Ni4Sr3As4 (space group Immm, orthorhombic) was studied in r2SCAN (remark: metallic, and in good metals electrons carry most of the heat), where its ratio of bulk modulus to shear modulus equals 1.93, its compressional wave velocity equals 4.66 km s⁻¹, its shear wave velocity equals 2.58 km s⁻¹, its Debye-averaged speed of sound equals 2.87 km s⁻¹, its TD equals 318 K and its theoretical minimum κL equals 0.76 W m⁻¹ K⁻¹.
Cu3Sn (space group Cmcm) was studied in r2SCAN, where its K0 equals 125 GPa. Experimentally, it has a bulk modulus of 113.8 GPa (by the pulse-echo method).
Within r²SCAN+rVV10, copper(I) selenide (space group C2/m, monoclinic) is found to have a real part ε1 of the complex permittivity for 633 nm light of 8.6 and an imaginary permittivity ε″ at 633 nm of 16.
Co5NbMg2B2 (space group P4/mbm, tetragonal) was studied in r2SCAN, where its heat of formation equals -0.11 eV/atom.
AuMgLaSi2 (space group I-4m2, tetragonal) was studied in r2SCAN, where its CIELAB lightness equals 75, its CIELAB a* (+ red, − green) equals -2, its b* (CIELAB color) equals -1 and its CIE 1976 a,b chroma equals 3.
Within r2SCAN, CoPt2 (space group I4/mmm) is found to have an unscreened Drude plasma frequency ħω_p of 7.00 eV, a lowest of the three principal unscreened plasma energies of 5.52 eV, a localized surface plasmon resonance quality factor −ε1/ε2 at 633 nm of 0.68, an absorptance averaged over the solar spectrum in the opaque limit of 27 %, a visible light transmittance of a 10 nm film of 18 % and a hyperbolic spectral bandwidth Δ(ħω) of 0.00 eV.
PdNi2CoN (space group P4/mmm, tetragonal) was studied in r2SCAN, where its DOS at EF equals 0.82 per eV per atom.
Within r2SCAN, PdK2O2 (space group Immm, orthorhombic) is found to have a ratio of bulk modulus to shear modulus of 3.09, a compressional wave velocity of 4.52 km s⁻¹, a shear wave velocity of 2.15 km s⁻¹, a Debye-averaged speed of sound of 2.42 km s⁻¹, a TD of 285 K and a theoretical minimum κL of 0.77 W m⁻¹ K⁻¹.
Sn4As2P (space group I-42m, tetragonal) was studied in r²SCAN+rVV10, where its bulk resistivity times mean free path along the axis where the product is largest equals 23.4 ×10⁻¹⁶ Ω m².
Sc6RhIr5 (space group Cmmm) was studied in r2SCAN, where its hyperbolic spectral bandwidth Δ(ħω) equals 0.00 eV and its average imaginary part of the interband relative permittivity (800–2500 nm) equals 60.
Within r2SCAN, ZnCoY4 (space group C2/c, monoclinic) is found to have a zz component of the Co electric-field-gradient tensor in its principal axis system of 1.41 ×10²¹ V/m², an EFG asymmetry parameter η at the Co site of 0.14, a Co NQCC (absolute value) of 14.4 MHz, a highest Co NQR frequency of 3.07 MHz, a zz component of the Zn electric-field-gradient tensor in its principal axis system of 3.33 ×10²¹ V/m² and an EFG asymmetry parameter η at the Zn site of 0.78.
Sc2NiPtSb2 (space group Pm) was studied in r2SCAN, where its effective hole mass parallel to b equals 0.30 mₑ, its mh* normal to the bc plane equals 0.38 mₑ and its mh* along c equals 0.70 mₑ.
K2LiBaBr5 (space group Cmc21) was studied in r²SCAN+rVV10, where its CBM effective mass equals 0.72 mₑ.
Within r2SCAN, ScZr2NiCu2In3 (space group Amm2) is found to have a Cu 3d orbital occupancy per atom of 9.6, an occupied Cu 3d band center relative to the Fermi level of -3.42 eV, an In 5s orbital occupancy per atom of 1.2, an occupied In 5s band center relative to the Fermi level of -6.23 eV, an In 5p orbital occupancy per atom of 2.5 and an occupied In 5p band center relative to the Fermi level of -2.82 eV.
Within r2SCAN, Pd2LaSb2 (space group I4/mmm, tetragonal) is found to have an average imaginary part of the interband relative permittivity (800–2500 nm) of 28.
Within r2SCAN, Bi4Au3O12 (space group Im-3) is found to have a shear modulus G of 54.4 GPa, a Young's modulus (Y) of 144 GPa, a transverse contraction ratio of 0.33, a volumetric mass density of 9.47 g/cm^3, a bulk modulus of elasticity of 139 GPa and a universal anisotropy index (5G_V/GR + KV/KR − 6) of 0.21.